Computed values

According to DFT-HSE06, Ge$_{2}$HfO$_{6}$ [#15] has a computed direct band gap of 6.00 eV. At the DFT-HSE06 level, β-vanadium(V) oxide shows a computed direct band gap of 3.21 eV. In the lab, V2O5 (Pmmn) shows a smallest direct gap of 2.3 eV (powder, diffuse reflectance). At the DFT-HSE06 level, ZnC6O3NH14Cl [P-1] shows a computed direct band gap of 6.55 eV. At the DFT-HSE06 level, rubidium carbonate [#14] shows a computed direct band gap of 5.61 eV. At the DFT-HSE06 level, B$_{2}$Li$_{2}$Se$_{5}$ [#63] shows a computed direct band gap of 2.76 eV and a computed band-gap energy (incl. SOC) of 2.76 eV. According to DFT-HSE06, Ag$_{2}$BGaO$_{4}$ [#82] has a computed direct band gap of 2.45 eV. According to DFT-HSE06, H$_{3}$ISr$_{2}$ [#164] has a computed direct band gap of 3.59 eV and a computed band-gap energy (incl. SOC) of 3.00 eV. According to DFT-HSE06, IrO$_{6}$Sr$_{4}$ [#167] has a computed direct band gap of 1.44 eV. At the DFT-HSE06 level, F$_{8}$In$_{2}$Zn$_{3}$ [#12] shows a computed direct band gap of 3.99 eV. At the DFT-HSE06 level, B$_{2}$GeO$_{8}$Sm$_{2}$ [#60] (remark: 4f levels left out) shows a computed direct band gap of 6.66 eV. According to DFT-HSE06, xenotime-type scandium arsenate has a computed direct band gap of 5.99 eV and a computed band-gap energy (incl. SOC) of 5.99 eV. At the r²SCAN+U level, double perovskite barium nickel tungstate shows a computed direct band gap of 3.70 eV and a computed band-gap energy (incl. SOC) of 3.57 eV. Measurements on it find a band gap of 3.2 eV (powder, UV-visible diffuse reflectance). According to DFT-HSE06, AgCuZnSiTe4 [I-4] has a computed direct band gap of 1.60 eV and a computed band-gap energy (incl. SOC) of 1.39 eV. According to DFT-HSE06, Ca2Mo3O8 [Cm] has a computed direct band gap of 1.72 eV and a computed band-gap energy (incl. SOC) of 1.55 eV. At the DFT-HSE06 level, Ca$_{2}$HfO$_{4}$ [#55] shows a computed direct band gap of 5.47 eV and a computed band-gap energy (incl. SOC) of 5.46 eV. At the DFT-HSE06 level, silver bismuth tungstate [#12] shows a computed direct band gap of 4.08 eV, a volumetric mass density of 8.19 g/cm^3 and a decomposition energy (negative if stable) of -8 meV per atom. At the DFT-r2SCAN level, tetragonal BaTiO3 [P4mm] shows a computed direct band gap of 2.70 eV. When it is measured, the smallest direct gap is 3.05 eV (298 K, optical absorption). According to DFT-HSE06, inverse spinel Zn2SnO4 [Imma] has a computed direct band gap of 2.82 eV. At the DFT-HSE06 level, IrP3O9 [P-1] shows a computed direct band gap of 4.28 eV. At the DFT-r2SCAN level, zinc pyrovanadate [#2] (no spin) shows a computed direct band gap of 2.90 eV. According to DFT-r2SCAN, AlO$_{6}$Ta$_{2}$ [#65] (no spin) has a computed direct band gap of 0.52 eV. According to DFT-HSE06, Bi2MgTe4 [R-3m] has a computed direct band gap of 1.01 eV and a computed band-gap energy (incl. SOC) of 0.12 eV. At the DFT-HSE06 level, AgCuSnTe$_{4}$Zn [#82] shows a computed direct band gap of 0.63 eV and a computed band-gap energy (incl. SOC) of 0.38 eV. At the DFT-HSE06 level, TbOBr [R-3m] (remark: 4f levels left out) shows a computed direct band gap of 4.03 eV.